## CoNi₄Si₁₀ (space group I4/mmm), +1% equibiaxial strain in (001), other strain components zero
PBE results
mean NN distance: 2.350 Å
min. Si–1NN distance: 2.342 Å
longest Si–X distance (X = first-shell neighbor): 2.739 Å

## Sb₂Sr₂CaCu₂O₈ (space group I4/mmm)
LDA results
V/N: 13.3 Å3/atom

## K₂TaVO₆ (space group Fm3̄m)
LDA results
calculated E_g: 0.67 eV

## CaLaSn₆ (space group P4/mmm), biaxial ε_∥ = +1%, (110) plane
PBEsol results
V/N: 26.5 Å3/atom

## SrMn₂Nb₂O₉ (space group Cmc2₁)
PBE+U results
magnetic moment: 0.57 μB per atom

## In₂PAs (space group R3m)
PET-OMat-S (machine-learned potential) results
V/N: 28.0 Å3/atom

## PbSi₅C₅Sn (space group P3m1)
MACE-MPA-0 (machine-learned potential) results
bulk modulus: 92 GPa

## Cu₂SiO₄ (space group I4₁/amd), biaxial ε_∥ = +2.4%, (001) plane
SevenNet-l3i5 (machine-learned potential) results
V/N: 10.9 Å3/atom

## CuAuAg6In4 (space group Cm)
PBEsol results
average distance from the Cu site to its 12 nearest neighbors: 2.897 Å

## ZnGeN2 (space group R3m)
PBEsol results
lattice constant a: 3.183 Å
c: 15.76 Å
mass per unit volume: 5.981 g/cm3
mean NN distance: 1.873 Å
min. Zn–1NN distance: 1.959 Å
longest Zn–X distance (X = first-shell neighbor): 2.080 Å

## Nb4CP3 (space group Pmmm)
PBEsol results
density of electronic states g(E) within roughly 0.2 eV on either side of the Fermi level: 0.572 states/eV per atom

## MgAl (space group R-3m), on the lattice of InAl
r2SCAN results
density of electronic states g(E) within roughly 0.2 eV on either side of the Fermi level: 0.406 states/eV per atom
average band velocity magnitude at E_F: 12.28 10⁵ m/s

## double perovskite Cs₂AgInBr₆
r2SCAN+D3(BJ)+SOC results
V/N: 33.2 Å3/atom

## CsI3 (space group I4/mmm)
PBEsol results
ΔE_f: -0.81 eV atom⁻¹
measured: CsI3 (Pnma): formation enthalpy -361.9 kJ/mol (298.15 K, National Bureau of Standards evaluation of measurements)

## WNbTe₄, two-dimensional structure
PBE results
work function Φ: 4.82 eV

## Li₂CdGeSe₄ (space group I4̄2m)
PBE results
remark: without LO-TO splitting
highest phonon wavenumber at q = 0 (without LO–TO splitting): 341 cm-1

## AgGaSeTe (space group P6̄m2)
PBE+D3(BJ) results
density of electronic states g(E) within roughly 0.2 eV on either side of the Fermi level: 0.345 states/eV per atom

## BiCrO₃ (space group P4mm), pressurized to 6 GPa
SevenNet-0 (machine-learned potential) results
V/N: 11.9 Å3/atom
measured: BiCrO3 (C2/c) at ambient pressure: volume 11.79 Å³/atom (130 K, diffraction)

## GeSi₅N₈ (space group I4̄)
LDA results
calculated E_g: 3.58 eV

## ZrTi2N3 (space group I4/mmm)
PBE results
V/N: 10.6 Å3/atom

## In₄P₃As (space group R3m), biaxial ε_∥ = -2%, (0001) plane
PBE+D3(BJ) results
energy relative to the unstrained structure: 8.842 meV per atom
average in-plane stress (tensile positive): -2.738 GPa

## CsRbGe₂Br₆ (space group P4/mmm)
SevenNet-0 (machine-learned potential) results
ΔE_f: -1.21 eV atom⁻¹

## Cu₃Sn (space group Pmmn), +1.6% equibiaxial strain in (001), other strain components zero
MACE-MPA-0 (machine-learned potential) results
energy relative to the unstrained structure: 5.245 meV per atom
average in-plane stress (tensile positive): 3.468 GPa

## TaAl₂ (space group Cmmm)
RPBE results
V/N: 16.4 Å3/atom